With GGA-PBEsol, we obtain for NaGaPH (P3m1) a bulk modulus B$_0$ of 39 GPa.
Calculations on Zn$_3$Cu$_2$ (P$\bar{3}$m1, No. 164) with LDA yield a computed band gap E$_g$ of 0.00 eV.
As measured, AlH3 (R-3c) has an optical gap of 3.72 eV (powder, UV-vis diffuse reflectance absorption edge). Calculations on AlH3 (Immm) with HSE12s yield a computed band gap E$_g$ of 3.34 eV.
Calculations on PdIn$_7$Au$_4$ (P$\bar{4}$3m, No. 215) with HSE (remark: without LO-TO splitting) yield a highest optical phonon frequency at Γ of 156 cm^-1.
Calculations on Ag$_3$Na$_2$F$_4$Br (Cm, No. 8) with r²SCAN yield a conduction-band effective mass of 0.44 m0.
With HSE06+D3(BJ), we obtain for Ga$_6$In$_2$Se$_7$S (P3m1, No. 156) (+1% biaxial strain in the (0001) plane) a computed band gap E$_g$ of 1.32 eV.
Calculations on RuCoNiAl3 (P4mm) with GGA-PBEsol yield a DOS within ~0.4 eV of E$_F$ of 0.446 states/eV per atom and a highest phonon frequency at q = 0 for the cell used in the calculation of 394.6 cm^-1.
With LDA, we obtain for Ir$_3$TaTi$_4$ (I4/mmm, No. 139) a DOS within ~0.2 eV of E$_F$ of 0.485 states/eV per atom.
With GGA-PBEsol, we obtain for SnHgCl$_6$ (R$\bar{3}$, No. 148) (remark: without LO-TO splitting) a highest optical phonon frequency at Γ of 296 cm^-1.
Calculations on pyrite-type MgTe$_2$ with r²SCAN yield a computed band gap E$_g$ of 1.38 eV.
Calculations on CuZnIn (F-43m) with GGA-PBEsol yield a c$_{44}$ of 26.52 GPa, an intraband plasma frequency ω$_p$ (isotropic average) of 9.074 eV, an orientation-averaged ρλ product of 7.862 10⁻¹⁶ Ω m², a Poisson's ratio from the Hill-averaged bulk and shear moduli of 0.361, a longitudinal acoustic velocity (polycrystalline average) of 3.905 km/s and a v$_t$ (polycrystal) of 1.820 km/s.
With DD-r²SCANH, we obtain for Mg$_4$Hg$_3$Se$_7$ (R3, No. 146) a computed band gap E$_g$ of 2.22 eV.
With PET-MAD-S 1.6 (machine-learned potential), we obtain for PbCd$_4$S$_4$Se (R3m, No. 160) a volume of 27.6 Å³/atom.
Calculations on Li5PS (P4/mmm) with GGA-PBEsol (remark: without LO-TO splitting) yield a highest optical phonon frequency at Γ of 483 cm^-1.
With PET-OMAD-S (machine-learned potential), we obtain for Cd$_4$MgAgLa (P4/mmm, No. 123) an isotropic shear modulus μ (Hill approximation) of 20.95 GPa, an aggregate Young's modulus Y (VRH) of 55.42 GPa, a c$_{11}$ of 85.04 GPa, a c$_{12}$ of 20.49 GPa, a c$_{13}$ of 45.65 GPa and a c$_{33}$ of 79.78 GPa.
Calculations on Sn$_2$CdPbSe$_4$ (P2/m, No. 10) (+1.6% biaxial strain in the (001) plane) with mBJ yield a computed band gap E$_g$ of 0.00 eV.